Calculated properties

Crystal, Space group, Method, Remark, Result, expt.
MoCu, P4/nmm, SCAN, doubtful: it includes the strain energy of another functional's geometry, enthalpy of formation 0.25 eV atom⁻¹, -
L10 FeNi, P4/mmm, PBEsol, -, magnetic moment per atom 1.57 μB/atom, "FeNi (alloy, Fm-3m): saturation moment per atom = 1.64 μB (magnetic induction)"